Computed values

[r2SCAN] CuZn2AlSe4 (I-42m): wavenumber shift per unit pressure of the highest-lying mode = 6.5 cm-1/GPa, Grüneisen constant of the highest-frequency vibration = 1.27, minimum phonon Gruneisen parameter with a low-frequency cutoff of 50 cm-1 = -1.0, B0 = 68 GPa
[r2SCAN] barium tetrafluoroborate (Ba(BF4)2) (#12): wavenumber shift per unit pressure of the highest-lying mode = 7.5 cm-1/GPa, Grüneisen constant of the highest-frequency vibration = 0.27, minimum phonon Gruneisen parameter with a low-frequency cutoff of 50 cm-1 = -1.9, B0 = 40 GPa
[r2SCAN] L12 ScPd3 (#221): wavenumber shift per unit pressure of the highest-lying mode = 3.6 cm-1/GPa, Grüneisen constant of the highest-frequency vibration = 2.79, minimum phonon Gruneisen parameter with a low-frequency cutoff of 50 cm-1 = 2.4, B0 = 159 GPa
[r2SCAN] Mo2C (P-3m1): wavenumber shift per unit pressure of the highest-lying mode = 2.9 cm-1/GPa, Grüneisen constant of the highest-frequency vibration = 1.36, minimum phonon Gruneisen parameter with a low-frequency cutoff of 50 cm-1 = 1.06, B0 = 283 GPa; vs measured: Mo2C (Pbcn): bulk modulus = 307 GPa (by high-pressure x-ray diffraction)
[r²SCAN+rVV10] MgGa2SnAs4 (I-42m): wavenumber shift per unit pressure of the highest-lying mode = 8.2 cm-1/GPa, Grüneisen constant of the highest-frequency vibration = 1.58, minimum phonon Gruneisen parameter with a low-frequency cutoff of 50 cm-1 = -1.8, B0 = 64 GPa
[r2SCAN] Sc2Ge3 (#71): wavenumber shift per unit pressure of the highest-lying mode = 5.3 cm-1/GPa, Grüneisen constant of the highest-frequency vibration = 1.66, minimum phonon Gruneisen parameter with a low-frequency cutoff of 50 cm-1 = 0.2, B0 = 87 GPa
[r²SCAN+U] columbite-type nickel(II) metavanadate: wavenumber shift per unit pressure of the highest-lying mode = 2.5 cm-1/GPa, Grüneisen constant of the highest-frequency vibration = 0.46, minimum phonon Gruneisen parameter with a low-frequency cutoff of 50 cm-1 = -0.13, B0 = 168 GPa
[r²SCAN+rVV10] Te2O3F2 (P-1): wavenumber shift per unit pressure of the highest-lying mode = -0.8 cm-1/GPa, Grüneisen constant of the highest-frequency vibration = -0.04, minimum phonon Gruneisen parameter with a low-frequency cutoff of 50 cm-1 = -0.54, B0 = 33 GPa
[r2SCAN] CsCl-type LaIn (#221): wavenumber shift per unit pressure of the highest-lying mode = 4.1 cm-1/GPa, Grüneisen constant of the highest-frequency vibration = 2.10, minimum phonon Gruneisen parameter with a low-frequency cutoff of 50 cm-1 = 2.1, B0 = 51 GPa
[r2SCAN] potarite (PdHg) (P4/mmm): wavenumber shift per unit pressure of the highest-lying mode = 3.6 cm-1/GPa, Grüneisen constant of the highest-frequency vibration = 3.00, minimum phonon Gruneisen parameter with a low-frequency cutoff of 50 cm-1 = 3.0, B0 = 129 GPa
[r2SCAN] Ta4Ni2C (#227): wavenumber shift per unit pressure of the highest-lying mode = 3.6 cm-1/GPa, Grüneisen constant of the highest-frequency vibration = 1.26, minimum phonon Gruneisen parameter with a low-frequency cutoff of 50 cm-1 = -2.1, B0 = 245 GPa
[r²SCAN+U] orthorhombic manganese(II) orthovanadate: wavenumber shift per unit pressure of the highest-lying mode = 2.3 cm-1/GPa, Grüneisen constant of the highest-frequency vibration = 0.30, minimum phonon Gruneisen parameter with a low-frequency cutoff of 50 cm-1 = -0.1, B0 = 112 GPa; vs measured: bulk modulus = 116 GPa (high-pressure XRD to 12 GPa)
[r2SCAN] AgAsSe2 (R-3m): wavenumber shift per unit pressure of the highest-lying mode = 2.9 cm-1/GPa, Grüneisen constant of the highest-frequency vibration = 1.03, minimum phonon Gruneisen parameter with a low-frequency cutoff of 50 cm-1 = 1.03, B0 = 71 GPa
[r²SCAN+rVV10] bismuth(V) fluoride (BiF5) (#87): wavenumber shift per unit pressure of the highest-lying mode = 3.1 cm-1/GPa, Grüneisen constant of the highest-frequency vibration = 0.11, minimum phonon Gruneisen parameter with a low-frequency cutoff of 50 cm-1 = -0.5, B0 = 22 GPa
[r2SCAN] η-carbide Mo4Ni2C: wavenumber shift per unit pressure of the highest-lying mode = 3.6 cm-1/GPa, Grüneisen constant of the highest-frequency vibration = 1.56, B0 = 288 GPa
[r2SCAN] BaAsF5 (#57): wavenumber shift per unit pressure of the highest-lying mode = 0.7 cm-1/GPa, Grüneisen constant of the highest-frequency vibration = 0.03, minimum phonon Gruneisen parameter with a low-frequency cutoff of 50 cm-1 = -0.3, B0 = 26 GPa
[r2SCAN] kesterite AZTS: wavenumber shift per unit pressure of the highest-lying mode = 6.9 cm-1/GPa, Grüneisen constant of the highest-frequency vibration = 1.25, minimum phonon Gruneisen parameter with a low-frequency cutoff of 50 cm-1 = 0.5, B0 = 62 GPa
[r2SCAN] Dy5Ni2Sb (#140): wavenumber shift per unit pressure of the highest-lying mode = 1.9 cm-1/GPa, Grüneisen constant of the highest-frequency vibration = 0.90, minimum phonon Gruneisen parameter with a low-frequency cutoff of 50 cm-1 = 0.5, B0 = 68 GPa
[r2SCAN] Ca3GeN3 (R-3): wavenumber shift per unit pressure of the highest-lying mode = 7.8 cm-1/GPa, Grüneisen constant of the highest-frequency vibration = 0.98, minimum phonon Gruneisen parameter with a low-frequency cutoff of 50 cm-1 = 0.27, B0 = 82 GPa
[r2SCAN] Li4Ca3Si2N6 (#12): wavenumber shift per unit pressure of the highest-lying mode = 6.9 cm-1/GPa, Grüneisen constant of the highest-frequency vibration = 0.82, minimum phonon Gruneisen parameter with a low-frequency cutoff of 50 cm-1 = 0.5, B0 = 106 GPa
[r2SCAN] LaFe4Al8 (#139): wavenumber shift per unit pressure of the highest-lying mode = 5.4 cm-1/GPa, Grüneisen constant of the highest-frequency vibration = 1.65, minimum phonon Gruneisen parameter with a low-frequency cutoff of 50 cm-1 = 0.91, B0 = 106 GPa
[r2SCAN] perovskite NdRhO3 (Pnma): wavenumber shift per unit pressure of the highest-lying mode = 6.4 cm-1/GPa, Grüneisen constant of the highest-frequency vibration = 2.08, minimum phonon Gruneisen parameter with a low-frequency cutoff of 50 cm-1 = 0.26, B0 = 199 GPa
[r²SCAN+rVV10] ordered Hg0.125Cd0.875Te (#216): wavenumber shift per unit pressure of the highest-lying mode = 7.2 cm-1/GPa, Grüneisen constant of the highest-frequency vibration = 2.10, minimum phonon Gruneisen parameter with a low-frequency cutoff of 50 cm-1 = 0.6, B0 = 43 GPa
[r²SCAN+rVV10] selenium disulphide (SeS2) (#1): wavenumber shift per unit pressure of the highest-lying mode = -0.7 cm-1/GPa, Grüneisen constant of the highest-frequency vibration = -0.01, minimum phonon Gruneisen parameter with a low-frequency cutoff of 50 cm-1 = -0.03, B0 = 10 GPa